Calculated properties

With HSE06 hybrid DFT, we obtain for KBO2 (Cmc21) a calculated band gap of 5.99 eV.
Calculations on BaCu2O2 (barium copper oxide) (I41/amd, No. 141) with DFT (PBE) yield a shear modulus of 21 GPa and a Young's modulus of 56 GPa.
Calculations on Mn2Cd4Sb2Te3 (P3m1) with r2SCAN+rVV10 yield a density of 5.74 g/cm³, an energy above competing phases of 80 meV/atom, a cohesive energy of 2.59 eV/atom and a states at Fermi level of 0.03 per eV per atom.
Calculations on SrAuP (strontium gold phosphide) (P63/mmc, No. 194) with DFT (PBE) yield a magnetic moment of 0.00 μB per atom.
Calculations on CuTa2NbSe6 (copper tantalum niobium selenide) (P6322, No. 182) (spin-unpolarized) with r2SCAN+rVV10 yield a volume of 20.0 Å³ per atom.
With r2SCAN meta-GGA, we obtain for SrRh3Pb2 (P6/mmm) a volume of 22.0 Å³ per atom.
With r2SCAN meta-GGA, we obtain for half-Heusler CrNiAs a volume of 14.6 Å³ per atom. In experiments on CrNiAs (P-62m), the volume is 13.09 Å³/atom (diffraction).
With r2SCAN+rVV10, we obtain for K2MgB3P5 (P21, No. 4) a magnetic moment of 0.00 μB per atom.
With r2SCAN meta-GGA, we obtain for BaNi2F6 (barium nickel fluoride) (Fm-3m, No. 225) a largest atomic moment of 1.68 μB, a magnetisation of 0.00 T and a lead of parallel spins over the best other order of -118 meV per magnetic atom.
With r2SCAN meta-GGA, we obtain for alpha-lithium gallium oxide (R-3m, No. 166) a shear modulus of 88 GPa and a Young's modulus of 218 GPa.
Calculations on KAgBi2S4 (potassium silver bismuth sulfide) (Cmc21, No. 36) with r2SCAN+D3 yield a magnetic moment of 0.00 μB per atom.
With r2SCAN meta-GGA, we obtain for TiGe2O6 (Pnnm, No. 58) a density of 5.51 g/cm³, an energy above competing phases of 10 meV/atom and a cohesive energy of 5.59 eV/atom.
Calculations on LaYCu2Te4 (lanthanum yttrium copper telluride) (C2/m, No. 12) with HSEsol yield a calculated least direct gap of 0.54 eV and a density of 6.50 g/cm³.
Calculations on tetragonal strontium chromite (P4/mmm, No. 123) with r2SCAN+U yield a volume of 11.1 Å³ per atom.
Calculations on AgMn2InTe4 (I-42m) with r2SCAN+rVV10 yield a largest atomic moment of 4.32 μB, a magnetisation of 0.00 T and a lead of parallel spins over the best other order of -67 meV per magnetic atom.
With DFT (PBE), we obtain for EuIrSi3 (I4mm) a shear modulus of 59.7 GPa and a Young's modulus of 153 GPa.
Calculations on AgHg2AsS4 (Cm, No. 8) with r2SCAN+rVV10 yield a formation energy of -0.17 eV per atom.
With r2SCAN meta-GGA, we obtain for NaCu4S4 (sodium copper sulfide) (P-3m1, No. 164) a formation energy of -0.42 eV per atom.
Calculations on SrLaCr2O6 (strontium lanthanum chromium oxide) (P1, No. 1) with r2SCAN+U yield a density of 6.20 g/cm³ and an energy above competing phases of 8 meV/atom.
Calculations on diantimony pentoxide (Sb2O5) (P-1, No. 2) with r2SCAN meta-GGA yield a magnetic moment of 0.00 μB per atom.
Calculations on Hf2Pd intermetallic (I4/mmm, No. 139) with DFT (PBE) yield a formation energy of -0.51 eV per atom.
With r2SCAN+rVV10 with independent particles and HSE06's gap, we obtain for KScSe2 (R-3m) (gap: HSE06, wavelength: 589, thickness: 500) an electronic permittivity by independent particles of 5.69.
With r2SCAN+rVV10, we obtain for Na2NiF4 (sodium nickel fluoride) (I4/mmm, No. 139) a volume of 12.5 Å³ per atom.
Calculations on Na3Ni2CoO6 (sodium nickel cobalt oxide) (C2/m, No. 12) with r2SCAN meta-GGA yield a density of 4.93 g/cm³, an energy above competing phases of 9 meV/atom, a cohesive energy of 4.31 eV/atom and a states at Fermi level of 0.04 per eV per atom.
Calculations on WNiIr2 intermetallic (Cmcm, No. 63) with r2SCAN meta-GGA yield a largest atomic moment of 0.44 μB, a magnetisation of 0.16 T, a size of the spin polarisation at Fermi level of 26 % and a lead of parallel spins over the best other order of 11 meV per magnetic atom.
Calculations on K2ZnPo2 (Ibam, No. 72) with r2SCAN+rVV10 yield a volume of 37.2 Å³ per atom.
Calculations on Rb2ReBr6 (rubidium rhenium bromide) (Fm-3m, No. 225) with r2SCAN+rVV10 yield a magnetic moment of 0.00 μB per atom.
With DFT (PBE), we obtain for NdOs2B2 (neodymium osmium boride) (Fddd, No. 70) a formation energy of -0.42 eV per atom.
With r2SCAN meta-GGA, we obtain for Fe3Ge2Sb (P6/mmm) a formation energy of 0.01 eV per atom.
Calculations on CsSb(PO4)2 (P-3) with HSE06 hybrid DFT yield a volume of 16.1 Å³ per atom. Experiment gives CsSb(PO4)2 (P-3) a volume of 15.50 Å³/atom (293 K, diffraction).
With r2SCAN+rVV10, we obtain for Ca3PbSe4 (calcium lead selenide) (Pm-3m, No. 221) a shear modulus of 34 GPa and a Young's modulus of 83 GPa.
Calculations on Cs2Ta4O11 (cesium tantalum oxide) (P3m1, No. 156) with r2SCAN meta-GGA yield a formation energy of -2.92 eV per atom.